Simulation summary

Task: estimate the DFT (PBE) result for Ta3SiC4 (P-43m, cubic).
Answer: cell volume per atom 13.3 Å³/atom

Q: What does DFT (PBE) give for La5ScO9 (R3, rhombohedral)?
A: The cell volume per atom is 16.3 Å³/atom.

Q: What does LAK give for NiSi2 (Fm-3m)?
A: The cell volume per atom is 13.3 Å³/atom.
Experimentally, it has a volume of 13.17 Å³/atom (diffraction).

Q: What does PET-OMat-S (machine-learned potential) give for hawleyite (CdS)?
A: The cell volume per atom is 26.1 Å³/atom.
Experimentally, it has a volume of 24.81 Å³/atom (diffraction).

Q: What does rigid-ion Morse (force field) give for ZrTiO4 (I-4m2, tetragonal) (ε_[110] = +1.2%, uniaxial)?
A: The cell volume per atom is 13.0 Å³/atom.

Task: estimate the PET-OMAD-S (machine-learned potential) result for HfZrN (Pmn21, orthorhombic).
Answer: cell volume per atom 15.3 Å³/atom

Task: estimate the GFN1-xTB (tight binding) result for SnSiGe2 (R3m, rhombohedral) (biaxially strained by -1% in the (10-10) plane).
Answer: cell volume per atom 25.1 Å³/atom

Q: What does PET-OMAD-S (machine-learned potential) give for NaTi2CP (P4mm, tetragonal)?
A: The cell volume per atom is 18.8 Å³/atom.

Task: estimate the DFT (PBE) result for Zr2CN (Fd-3m, cubic).
Answer: cell volume per atom 12.6 Å³/atom

Task: estimate the PET-OMAD-S (machine-learned potential) result for SiGe5P8 (Pm, monoclinic).
Answer: cell volume per atom 22.1 Å³/atom

Task: estimate the MACE-MPA-0 (machine-learned potential) result for HfSn (R-3m, rhombohedral).
Answer: cell volume per atom 22.5 Å³/atom
When HfSn (P213) is measured, the volume is 21.88 Å³/atom (diffraction).

Q: What does DFT (LDA) give for Ba2ZrHfO6 (P4/mmm, tetragonal)?
A: The cell volume per atom is 14.1 Å³/atom.

Q: What does PET-MAD-S 1.6 (machine-learned potential) give for La2Pd3IrGa4 (P4mm, tetragonal)?
A: The cell volume per atom is 19.4 Å³/atom.

Q: What does DFT (r2SCAN) give for CsRbSnBrI5 (Imm2, orthorhombic)?
A: The cell volume per atom is 44.0 Å³/atom.

Q: What does PBE+D3(BJ) give for CdZn4Se5 (I-4m2, tetragonal)?
A: The cell volume per atom is 24.3 Å³/atom.

Task: estimate the rev-vdW-DF2 result for Sn3As4 (P63/m, hexagonal).
Answer: cell volume per atom 33.8 Å³/atom

Q: What does DFT (PBE) give for cuprite Cu2O (biaxially strained by +2.4% in the (111) plane)?
A: The cell volume per atom is 13.4 Å³/atom.
Experimentally, unstrained Cu2O (Pn-3m) has a volume of 12.97 Å³/atom (diffraction).

Q: What does EAM (force field) give for Ta2CoCu (P4/mmm, tetragonal) (remark: doubtful: it relaxed to a cell whose proportions differ from the given one's by over 8%)?
A: The cell volume per atom is 14.1 Å³/atom.

Q: What does DFT (PBEsol) give for InGa3As3Sb (Cm, monoclinic) (ε_[001] = +4.5%, uniaxial)?
A: The cell volume per atom is 26.2 Å³/atom.

Q: What does MACE-MPA-0 (machine-learned potential) give for CuSbSe2 (P3m1, trigonal)?
A: The cell volume per atom is 26.8 Å³/atom.

Q: What does SevenNet-l3i5 (machine-learned potential) give for NaIn (Fd-3m)?
A: The cell volume per atom is 26.3 Å³/atom.
As measured, it has a volume of 24.63 Å³/atom (diffraction).

Task: estimate the DFT (r2SCAN) result for BaSrHf2O6 (P4/mmm, tetragonal) (P4/mmm configuration, 67% heteroatomic pairs).
Answer: cell volume per atom 14.1 Å³/atom

Task: estimate the DFT (PBE) result for TiTaNiAl9 (Fmm2, orthorhombic).
Answer: cell volume per atom 15.6 Å³/atom

Q: What does DFT (LDA) give for GeWO5 (I4mm, tetragonal)?
A: The cell volume per atom is 16.0 Å³/atom.

Task: estimate the revPBE result for Hf2Au (I4/mmm, tetragonal) (biaxially strained by +4.5% in the (001) plane).
Answer: cell volume per atom 21.3 Å³/atom
When unstrained Hf2Au (I4/mmm) is measured, the volume is 20.19 Å³/atom (diffraction).

Task: estimate the MACE-MPA-0 (machine-learned potential) result for TaRu (P4/mmm).
Answer: cell volume per atom 16.0 Å³/atom
As measured, it has a volume of 15.96 Å³/atom (diffraction).

Q: What does DFT (r2SCAN) give for wurtzite InN (ε_[1-100] = +1.5%, uniaxial)?
A: The cell volume per atom is 15.7 Å³/atom.
In the lab, unstrained InN (P63mc) shows a volume of 15.39 Å³/atom (diffraction).

Q: What does DFT (LDA) give for hexagonal close-packed Tm (biaxially strained by -1.5% in the (0001) plane)?
A: The cell volume per atom is 27.4 Å³/atom.
When unstrained Tm (P63/mmc) is measured, the volume is 30.27 Å³/atom (diffraction).

Task: estimate the DFT (r2SCAN) result for ZnSiCl6 (P-3).
Answer: cell volume per atom 23.0 Å³/atom

Task: estimate the RPBE result for TiWAl (P-6m2) (at 7.5 GPa).
Answer: cell volume per atom 15.6 Å³/atom

Task: estimate the MACE-MPA-0+D3(BJ) (machine-learned potential) result for BaAl2ZrO6 (P4/mmm, tetragonal).
Answer: cell volume per atom 10.6 Å³/atom

Q: What does PET-MAD-S 1.6+D3(BJ) (machine-learned potential) give for Cd2ZnS2Se (Imm2, orthorhombic) (ε_[010] = -1.2%, uniaxial)?
A: The cell volume per atom is 23.9 Å³/atom.